Formula & Space group & Theory & Result & expt. \\
\hline
hexagonal InPtY & P$\bar{6}$2m, No. 189 & r2SCAN, quasi-harmonic to first order & average linear CTE at room temperature (r2SCAN) 11.7 ppm/K; mean linear CTE (300–1000 K, r2SCAN) 12.1 ppm/K; r2SCAN-calculated mean Grüneisen constant at room temperature 1.99; (∂P/∂T)_V at room temperature (r2SCAN) 3.77 MPa/K & - \\
Li2BeF4 & Fd-3m & r2SCAN+rVV10, quasi-harmonic to first order & average linear CTE at room temperature (r2SCAN) 22.0 ppm/K; r2SCAN-calculated mean Grüneisen constant at room temperature 1.48; (∂P/∂T)_V at room temperature (r2SCAN) 5.50 MPa/K & - \\
Na2TiTeO6 & R3 & r2SCAN, quasi-harmonic to first order & average linear CTE at room temperature (r2SCAN) 13.5 ppm/K; mean linear CTE (300–1000 K, r2SCAN) 15.2 ppm/K; r2SCAN-calculated mean Grüneisen constant at room temperature 1.21; (∂P/∂T)_V at room temperature (r2SCAN) 3.03 MPa/K & - \\
LiF & - & r2SCAN+rVV10, quasi-harmonic to first order & average linear CTE at room temperature (r2SCAN) 32.1 ppm/K; r2SCAN-calculated mean Grüneisen constant at room temperature 1.70; (∂P/∂T)_V at room temperature (r2SCAN) 7.04 MPa/K & linear thermal expansion coefficient = 33.2 10⁻⁶/K (cubic, 298 K), Grüneisen parameter = 1.5 (295 K, quoted experimental value) \\
trigonal Sn$_{3}$Zn$_{2}$Sr$_{4}$N$_{8}$ & P$\bar{3}$m1, No. 164 & r2SCAN+rVV10, quasi-harmonic to first order & average linear CTE at room temperature (r2SCAN) 9.8 ppm/K; mean linear CTE (300–1000 K, r2SCAN) 11.0 ppm/K; r2SCAN-calculated mean Grüneisen constant at room temperature 1.64 & - \\
tetragonal Zn$_{2}$K$_{3}$F$_{7}$ & I4/mmm, No. 139 & r2SCAN+rVV10, quasi-harmonic to first order & average linear CTE at room temperature (r2SCAN) 18.3 ppm/K; r2SCAN-calculated mean Grüneisen constant at room temperature 1.34; (∂P/∂T)_V at room temperature (r2SCAN) 3.50 MPa/K & - \\